{"formula": "ZrAu4Ga2", "sg": "R-3m, no. 166", "xc": "r2SCAN", "reflectance (450 nm) [%]": 53, "reflectance (550 nm) [%]": 52, "reflectance (633 nm) [%]": 59, "reflectance (650 nm) [%]": 59}
{"formula": "Th6Sb3AsP2", "sg": "C2/m, no. 12", "xc": "r2SCAN+rVV10", "colour CIELAB (L*)": 63, "colour CIELAB (a*)": -6, "colour CIELAB (b*)": -4, "colour CIELAB (C*)": 7}
{"formula": "Ba2InZrO6", "sg": "Fm-3m, no. 225", "xc": "r2SCAN", "interband ε2 (3 eV)": 0.05, "interband ε2 (5 eV)": 0.00}
{"formula": "Pd6ZnAl3", "sg": "P21/m", "xc": "r2SCAN", "plasma frequency [eV]": 5.07, "rms Fermi velocity [×10⁵ m/s]": 6.90, "resistivity times mean free path [×10⁻¹⁶ Ω m²]": 14.2, "lowest plasma frequency [eV]": 4.02, "highest plasma frequency [eV]": 6.22, "resistivity times mean free path along best axis [×10⁻¹⁶ Ω m²]": 9.53}
{"formula": "CsP2SeO8", "sg": "C2/m, no. 12", "xc": "r2SCAN", "formation energy [eV per atom]": -1.7}
{"formula": "BaNb2O3(PO4)2", "sg": "R-3m, no. 166", "xc": "r2SCAN+SOC", "r2SCAN gap with the coupling [eV]": 2.49, "expt.": "band gap 3.55 eV (powder, UV/Vis spectroscopy)"}
{"formula": "ordered Hf1.5Zr0.5Ni", "sg": "Fmm2, no. 42", "xc": "r2SCAN", "resistivity times mean free path along worst axis [×10⁻¹⁶ Ω m²]": 24.8}
{"formula": "C9H7N3O", "sg": "C2/c", "xc": "HSE06", "calculated band gap [eV]": 3.6}
{"formula": "LaCuPO", "sg": "P4/nmm", "xc": "r2SCAN", "quadrupole coupling size (O) [MHz]": 0.638, "highest NQR line (O) [MHz]": 0.192}
{"formula": "YSbO4", "sg": "I4_1/a, no. 88", "xc": "r2SCAN", "electron density of states mass [m_e]": 0.44, "effective density of conduction states at 300 K [per cm³]": 7.3e+18, "distance to the next conduction band [eV]": 2.16, "hole mass [m_e]": 5.4, "hole density of states mass [m_e]": 17, "effective density of valence states at 300 K [per cm³]": 1.8e+21}
{"formula": "Ce2Zn3Ge6", "sg": "Cmcm, no. 63", "xc": "r2SCAN", "net magnetic moment [μB per atom]": 0.2}
{"formula": "tetragonal thallium monoselenide", "xc": "r2SCAN+rVV10", "field gradient Vzz (Se) [×10²¹ V/m²]": -24.7, "field gradient's asymmetry (Se)": 0.41}
{"formula": "TaCu4Zn5", "sg": "P4/mmm, no. 123", "xc": "r2SCAN", "shear modulus [GPa]": 61.0, "Young's modulus [GPa]": 160, "Poisson ratio": 0.31, "density [g/cm³]": 9.67, "hydrostatic bulk modulus [GPa]": 143, "universal anisotropy index": 2.1}
{"formula": "MnInF5", "sg": "Immm", "xc": "r2SCAN+U", "electron density of states mass [m_e]": 0.52, "effective density of conduction states at 300 K [per cm³]": 9.4e+18, "distance to the next conduction band of its spin [eV]": 2.24, "hole mass [m_e]": 4.3, "hole density of states mass [m_e]": 6.3, "effective density of valence states at 300 K [per cm³]": 3.9e+20}
{"formula": "Mg8Ni4B", "sg": "Fd-3m, no. 227", "xc": "r2SCAN", "shear modulus [GPa]": 39.6, "Young's modulus [GPa]": 101, "Poisson ratio": 0.27, "density [g/cm³]": 3.50, "hydrostatic bulk modulus [GPa]": 73.8, "universal anisotropy index": 0.07}
{"formula": "Ni2Cu2Zn3", "sg": "Cmmm, no. 65", "xc": "r2SCAN", "interband ε2 (3 eV)": 9.3, "interband ε2 (5 eV)": 8.2}
{"formula": "Ca2PdPt4Ge3", "sg": "P-4m2, no. 115", "xc": "r2SCAN", "plasma frequency [eV]": 3.54, "rms Fermi velocity [×10⁵ m/s]": 4.65, "resistivity times mean free path [×10⁻¹⁶ Ω m²]": 19.8, "lowest plasma frequency [eV]": 2.92, "highest plasma frequency [eV]": 3.81, "resistivity times mean free path along best axis [×10⁻¹⁶ Ω m²]": 16.7}
{"formula": "CsInSiO4", "sg": "Imm2", "xc": "r2SCAN", "electron mass (along a) [m_e]": 0.49, "electron mass (along b) [m_e]": 0.51, "electron mass (along c) [m_e]": 0.52}
{"formula": "Rb2CmBr6", "sg": "P-3m1", "xc": "r2SCAN+rVV10", "formation energy with spin-orbit coupling [eV/atom]": -1.745, "states at Fermi level with spin-orbit coupling [per eV per atom]": 0.60}
{"formula": "U3Ni5Al19", "sg": "Cmcm, no. 63", "xc": "r2SCAN", "electrons per atom (filled shells, Al 3p)": 2.1, "band centre from the Fermi level (filled shells, Al 3p) [eV]": -3.75}
{"formula": "SrMnO4 (strontium manganate(VI))", "sg": "P2_1/c, no. 14", "xc": "r2SCAN+U", "formation energy [eV per atom]": -2.0}
{"formula": "Li2CeSnCl8", "sg": "P-1, no. 2", "xc": "r2SCAN+rVV10", "electron density of states mass [m_e]": 37, "effective density of conduction states at 300 K [per cm³]": 5.7e+21, "distance to the next conduction band [eV]": 0.12, "hole mass [m_e]": 4.2, "hole density of states mass [m_e]": 6.6, "effective density of valence states at 300 K [per cm³]": 4.2e+20}
{"formula": "Rb3NiO2", "sg": "P4_2/mnm, no. 136", "xc": "r2SCAN+rVV10", "calculated least direct gap [eV]": 0.83}
{"formula": "Ag2AuBi", "sg": "Cmcm", "xc": "r2SCAN", "reflectance (450 nm) [%]": 62, "reflectance (550 nm) [%]": 69, "reflectance (633 nm) [%]": 68, "reflectance (650 nm) [%]": 68}
{"formula": "Ag2SnCl4", "sg": "I4_1/amd, no. 141", "xc": "r2SCAN+rVV10", "band centre from the valence band top (filled shells, Cl 3p) [eV]": -3.00}
{"formula": "ordered PdSn0.25Si0.75", "sg": "Pm, no. 6", "xc": "r2SCAN", "mean interband ε2 from 800 to 2500 nm": 22}
{"formula": "La2Rh4InSn3", "sg": "P-4m2, no. 115", "xc": "r2SCAN", "formation energy [eV per atom]": -0.8}
{"formula": "NaLiPaBr6", "sg": "P-31c", "xc": "r2SCAN+rVV10", "net magnetic moment [μB per atom]": 0.1}
{"formula": "C8H8O5", "sg": "P-1", "xc": "r2SCAN+rVV10 shifted to the HSE06 gap", "refractive index at long wavelengths": 1.67, "electronic permittivity": 2.80, "refractive index at 589 nm": 1.70, "birefringence at long wavelengths": 0.322, "birefringence at 589 nm": 0.361, "Abbe number": 30}
{"formula": "Mn2CrTiTe6", "sg": "R3, no. 146", "xc": "r2SCAN+rVV10", "states at Fermi level with spin-orbit coupling [per eV per atom]": 0.35}
{"formula": "K3AgF6", "sg": "P2_1/c, no. 14", "xc": "r2SCAN", "field gradient Vzz (Ag) [×10²¹ V/m²]": 0.59, "field gradient's asymmetry (Ag)": 0.62}
{"formula": "Rb2K3NaI6", "sg": "C2/m, no. 12", "xc": "r2SCAN+rVV10", "nearest neighbours (Na–I) [Å]": 3.35, "nearest neighbours (K–I) [Å]": 3.45, "nearest neighbours (Rb–I) [Å]": 3.58}